Simulation summary

[r²SCAN+D3(BJ)] monoclinic W2MoS4Te2 in Cm, no. 8, two-dimensional (2D) nanosheet, 2-layer slab: calculated smallest direct gap = 0.642 eV
[HSE] trigonal CdTiTeO6 in P312, no. 149: calculated smallest direct gap = 4.367 eV
[HSE] rhombohedral magnesium orthovanadate(0001) surface in R-3m, no. 166, thickness t = 4.6 Å: calculated smallest direct gap = 1.584 eV; vs experimental value: bulk Mg3V2O8 (Cmce): optical gap = 3.85 eV (fundamental absorption boundary, optical absorption)
[HSE] orthorhombic TlTaSe3(001) surface in Pnma, no. 62, thickness t = 7.4 Å: calculated smallest direct gap = 1.266 eV
[r²SCAN] ZrTaN3 in Pnma, (100) surface, 11.4 Å film: calculated smallest direct gap = 0.622 eV
[HSE] hexagonal LiSrP in P63/mmc, no. 194: calculated smallest direct gap = 2.160 eV
[HISS] cubic CsVCl6(110) surface in F-43m, no. 216, thickness t = 14.2 Å: calculated smallest direct gap = 2.551 eV
[HSE12s] monoclinic beryllium diphosphide in P21/c, no. 14: calculated smallest direct gap = 1.760 eV
[HSE] KNa2VO4, (100) film, about 14 Å thick (on the ordered crystal's own axes), with S for the outermost O: calculated smallest direct gap = 3.190 eV
[HSE] CaAl2Si2-type BaMg2As2(11-20) surface, thickness t = 11.2 Å: calculated smallest direct gap = 1.764 eV
[HISS] monoclinic RbHgF2Br in P21/m, no. 11: calculated smallest direct gap = 4.511 eV
[HSE] orthorhombic Pb3SeTe2(001) surface in Immm, no. 71, thickness t = 20.1 Å: calculated smallest direct gap = 0.777 eV
[HSEsol] monoclinic NaAgF2(100) surface in C2/m, no. 12, thickness t = 5.4 Å: calculated smallest direct gap = 4.415 eV
[HISS] HgZnSe2 in Cm, (010) surface, 8.3 Å film: calculated smallest direct gap = 2.195 eV
[HSEsol] KAgSe in P4/nmm: calculated smallest direct gap = 1.268 eV
[HSE] tetragonal Cs2TlCl5 in I4mm, no. 107: calculated smallest direct gap = 3.684 eV
[HSE] monoclinic CsNaMgO2(110) surface in C2/c, no. 15, thickness t = 10.0 Å: calculated smallest direct gap = 2.383 eV
[HSE] monoclinic In4GaPSb4 in Cm, no. 8: calculated smallest direct gap = 0.364 eV
[HSE] orthorhombic In4GaAsSb4(010) surface in Imm2, no. 44, thickness t = 9.0 Å: calculated smallest direct gap = 1.061 eV
[HSE] monoclinic Cs2PaF7(001) surface in C2/c, no. 15, thickness t = 7.0 Å: calculated smallest direct gap = 6.715 eV
[HSE12] Cd4HgSeTe4 in Imm2: calculated smallest direct gap = 1.264 eV, hole eff. mass (directional harmonic avg.) = 0.254 mₑ
[HSEsol] CdZn3O4 in I-42m, (100) surface, 9.4 Å film: calculated smallest direct gap = 1.315 eV; vs experimental value: CdZn3O4 (alloy, P63mc): band gap = 2.46 eV (film, near-band-edge luminescence)
[HISS] tetragonal FrInO2(110) surface in I-42d, no. 122, thickness t = 6.7 Å: calculated smallest direct gap = 3.368 eV
[GGA-PBEsol] monoclinic La2I5(110) surface in P21/m, no. 11, thickness t = 7.7 Å: calculated smallest direct gap = 0.607 eV
[r²SCAN] rhombohedral In3Al2P3Sb2(11-20) surface in R3m, no. 160, thickness t = 6.3 Å: calculated smallest direct gap = 0.637 eV
[HSE] Bi2O3 in Pbcn, (010) surface, 10.4 Å film: calculated smallest direct gap = 3.571 eV; vs experimental value: bulk Bi2O3 (β, tetragonal, P-421c): band gap = 2.58 eV
[r²SCAN+D3(BJ)-ATM] orthorhombic Bi2SSe2(010) surface in Pnma, no. 62, thickness t = 4.1 Å: calculated smallest direct gap = 1.880 eV
[HISS] rhombohedral La2CoAlO6(11-20) surface in R-3, no. 148, thickness t = 8.0 Å: calculated smallest direct gap = 4.094 eV
[HSE] CsLiZrF6 in P312, (11-20) surface, 5.5 Å film: calculated smallest direct gap = 8.886 eV
[HISS+SOC] monoclinic Sc2Ga3AlN6(100) surface in C2/m, no. 12, thickness t = 13.6 Å: calculated smallest direct gap = 2.600 eV
[r²SCAN+D3(BJ)] monoclinic strontium zirconate(110) surface in C2/c, no. 15, thickness t = 11.1 Å: calculated smallest direct gap = 2.891 eV
[r²SCAN+D3(BJ)] monoclinic ordered WS1.5Te0.5 in C2/m, no. 12, two-dimensional (2D) nanosheet, thickness 1 layer: calculated smallest direct gap = 1.731 eV